Simulation summary

| compound | space group | method | remark | volume [Å³ per atom] | observed |
|---|---|---|---|---|---|
| In₆AlGaN₈ | Cm, monoclinic | DFT (LDA) | - | 14.0 | - |
| chalcopyrite ZnSiAs₂ | - | DFT-PBEsol | - | 21.4 | - |
| ZrNb2CN2 | C2/m | DFT-r2SCAN | - | 11.4 | - |
| AlAsN₂O | Cc, monoclinic | SevenNet-0 (machine-learned potential) | - | 14.2 | - |
| cubic SrTiO₃ | Pm3̄m, cubic | DFT-PBEsol | - | 11.8 | volume = 11.91 Å³/atom (diffraction) |
| Sr₃P₄ | Fdd2, orthorhombic | PET-MAD-S 1.6+D3(BJ) (machine-learned potential) | - | 25.5 | volume = 25.90 Å³/atom (diffraction) |
| chalcopyrite CdSnAs₂ | I4̄2d, tetragonal | DFT-PBEsol | - | 28.0 | - |
| Mn₃Al | Fm3̄m, cubic | DFT-PBE | not the ground state | 11.7 | - |
| TiTaSi₄ | C2/m, monoclinic | MACE-MPA-0 (machine-learned potential) | - | 14.5 | - |
| rhombohedral K2Sn2O3 | R-3m | DFT (LDA) | - | 19.7 | volume = 21.28 Å³/atom (diffraction) |
| rutile HfO₂ | - | CHGNet 0.3.0 (machine-learned potential) | - | 12.7 | HfO2 (P21/c): volume = 11.53 Å³/atom (diffraction) |
| zincblende ZnSe | F4̄3m, cubic | DFT-PBEsol | - | 22.4 | volume = 22.55 Å³/atom (diffraction) |
| TiCr2Mo3N6 | P-31m | MACE-MPA-0 (machine-learned potential) | - | 9.4 | - |
| Hg2TeSe | P-4m2 | DFT-PBEsol | - | 31.7 | - |
| YTaO4 | P21/c | DFT-PBE | - | 13.2 | YTaO4 (P2/c): volume = 12.22 Å³/atom (diffraction) |
| CuSi₂N₃ | Cmc2₁, orthorhombic | PET-MAD-S 1.6 (machine-learned potential) | - | 10.4 | - |
| LiBiHf₂O₆ | R3, rhombohedral | SevenNet-l3i5 (machine-learned potential) | - | 13.2 | - |
| Ta3Ge4Si2 | C2 | DFT-PBEsol | - | 15.3 | - |
| rocksalt ScSb | Fm3̄m, cubic | DFT-PBE | - | 25.5 | volume = 25.14 Å³/atom (diffraction) |
| ZrN | Immm, orthorhombic | PET-OMat-S (machine-learned potential) | - | 12.1 | ZrN (Fm-3m): volume = 11.99 Å³/atom (diffraction) |
| ScTaRuFe | P4mm, tetragonal | SevenNet-l3i5 (machine-learned potential) | - | 15.5 | - |
| VSnH | P6̄m2, hexagonal | DFT-PBE | - | 12.9 | - |
| RuCuAl₂ | Cmme, orthorhombic | PET-OMAD-S (machine-learned potential) | - | 13.1 | - |
| Ag₁₀P₂S₈I₃Cl | Cm, monoclinic | DFT-PBEsol | - | 22.2 | - |
| zinc-blende GaAs | F-43m | SevenNet-l3i5+D3(BJ) (machine-learned potential) | - | 22.9 | volume = 22.59 Å³/atom (diffraction) |
| Li2Mg | Cmcm | r²SCAN+D3(BJ) | - | 19.9 | - |
| CaTaO3 | R-3m | DFT-PBEsol | - | 12.7 | - |
| Zr3Al | Pm-3m | MACE-MPA-0 (machine-learned potential) | - | 21.0 | volume = 21.18 Å³/atom (diffraction) |
| HfZrWN₃ | C2, monoclinic | SevenNet-0 (machine-learned potential) | - | 11.4 | - |
| VAlBi | P3₁12, trigonal | DFT-PBE | - | 18.8 | - |
| Hf2SnGeSi4O16 | P-4m2 | SevenNet-l3i5 (machine-learned potential) | - | 10.7 | - |
| ThSc₃ | Pm3̄m, cubic | DFT (LDA) | - | 24.2 | - |